DFT (r2SCAN) gives LiNbO3-type LiOsO3 (R3c) a calculated direct gap E_g^dir of 0.94 eV.
hybrid DFT (HSE06) gives GaRuO₄ (I4₁md) a calculated direct gap E_g^dir of 1.48 eV and a calculated E_g^SOC of 1.48 eV.
hybrid DFT (HSE06) gives LiMn(CO₃)₂ (P-1) a calculated direct gap E_g^dir of 3.12 eV.
hybrid DFT (HSE06) predicts that SnP₄O₁₂ (Pbcn) has a calculated direct gap E_g^dir of 5.69 eV.
r2SCAN+rVV10 predicts that NiAs-type magnesium polonide has a calculated direct gap E_g^dir of 0.98 eV.
hybrid DFT (HSE06) gives CsMgScSe₃ (Cmcm) a calculated direct gap E_g^dir of 2.96 eV, a calculated E_g^SOC of 2.68 eV, a mass density of 4.08 g/cm^3 and an energy relative to the most stable decomposition products of 22 meV per atom.
hybrid DFT (HSE06) predicts that Pb2S5 (P1) has a calculated direct gap E_g^dir of 1.67 eV.
r2SCANh gives AgPtO₂ (P2/m) a calculated direct gap E_g^dir of 1.74 eV, a mass density of 10.32 g/cm^3 and an energy relative to the most stable decomposition products of -4 meV per atom.
hybrid DFT (HSE06) gives GaSiSe₃ (P-31m) a calculated direct gap E_g^dir of 1.98 eV and a calculated E_g^SOC of 1.57 eV.
As measured, BiTaO4 (P-1) has a band gap of 2.77 eV (powder, UV-visible diffuse reflectance). As measured, BiTaO4 (P-1) has a band gap of 3.06 eV (powder, UV-vis diffuse reflectance). hybrid DFT (HSE06) gives orthorhombic bismuth tantalate a calculated direct gap E_g^dir of 4.49 eV and a calculated E_g^SOC of 4.18 eV.
hybrid DFT (HSE06) predicts that HgS₂ (Pbca) (spin-unpolarized) has a calculated direct gap E_g^dir of 2.01 eV and a mass density of 5.68 g/cm^3.
In experiments on NaNbO3 (Pbcm), the smallest direct gap is 4.45 eV (295 K, spectroscopic ellipsometry). DFT (r2SCAN) gives sodium niobate (NaNbO₃) (R3c) a calculated direct gap E_g^dir of 3.31 eV.
Measurements on CdGeAs2 (I-42d) find a band gap of 0.53 eV and a band gap of 0.54 eV (298 K). hybrid DFT (HSE06) predicts that chalcopyrite cadmium germanium arsenide (I-42d) has a calculated direct gap E_g^dir of 0.52 eV and a calculated E_g^SOC of 0.46 eV.
hybrid DFT (HSE06) predicts that CuInSiTe₄ (I-4) has a calculated direct gap E_g^dir of 1.88 eV and a calculated E_g^SOC of 1.51 eV.
hybrid DFT (HSE06) predicts that Bi₂Mg₄O₉ (P-3c1) has a calculated direct gap E_g^dir of 2.89 eV and a calculated E_g^SOC of 2.90 eV.
HSE06+D3 gives Ga(CH₂N₂)(CH₄N₂)(CH₅PO₃N₂)₂(PO₃)(OH)₂·H₂O (P1) a calculated direct gap E_g^dir of 6.09 eV, a calculated E_g^SOC of 6.05 eV, a mass density of 1.99 g/cm^3 and an energy relative to the most stable decomposition products of 202 meV per atom.